DFT results

SrCaPBr (P4/mmm)
functional: GGA-PBEsol
lattice constant a: 4.335 Å
lattice constant c: 5.855 Å

TaN (P63/mmc)
functional: SevenNet-0 (machine-learned potential)
volume: 10.9 Å³/atom
experiment: volume = 9.89 Å³/atom (diffraction)

Au3Zn (Pm-3m), (111) surface, 7.0 Å film
functional: LDA
work function: 5.26 eV

As2Se3 (P21/c), sheet, 3 layers
functional: LDA
hole mass (harmonic mean over directions): 0.348 m_e